1. Al3As4B (P-43m): DFT-PBEsol mean atomic volume 20.4 A^3/atom
2. AlB2-type B2Nb (P6/mmm): DFT (r2SCAN) (ρλ)_ab 6.123 10⁻¹⁶ Ω m², ρ0λ along c 5.845 10⁻¹⁶ Ω m²
3. BaSr3Te4 (Pm-3m): DFT-PBEsol calculated density 5.007 g/cm3, ⟨dNN⟩ 3.355 angstrom, a-axis lattice constant 6.709 angstrom, Ba–neighbour distance averaged over the 6 closest atoms 3.355 angstrom, Sr–neighbour distance averaged over the 6 closest atoms 3.355 angstrom
4. GePtZr (F-43m), (111) plane strained biaxially by -2%: DFT-PBE strain energy 13.89 meV atom⁻¹, mean biaxial stress (tension positive) -5.560 GPa
5. Hf2Pd (I4/mmm): revPBE mean atomic volume 20.0 A^3/atom; vs measured: volume = 19.48 Å³/atom (diffraction)
6. padmaite (BiPdSe): DFT-PBEsol bulk modulus 95 GPa
7. ScSe (P6_3/mmc): DFT-PBEsol mean atomic volume 19.9 A^3/atom; vs measured: ScSe (Fm-3m): volume = 20.09 Å³/atom (diffraction)
8. IPSr2 (R-3m): DFT-PBEsol elastic modulus C33 47.59 GPa, elastic modulus C44 19.33 GPa, polycrystalline Poisson's ratio ν (Hill average) 0.245, polycrystalline P-wave velocity 3.735 km/s, isotropic aggregate VS 2.171 km/s, θD from elastic constants 222.7 K